Calculated properties

With DFT-HSE06, we obtain for BaLaGa4 [P6/mmm] a formation enthalpy of -0.67 eV/atom. Calculations on Bi2O2Se [Immm] with DFT-PBEsol yield a formation enthalpy of -0.88 eV/atom. In experiments on Bi2O2Se (I4/mmm), the formation enthalpy is -438 kJ/mol (give or take 0.035, at 298 K, from decomposition pressures).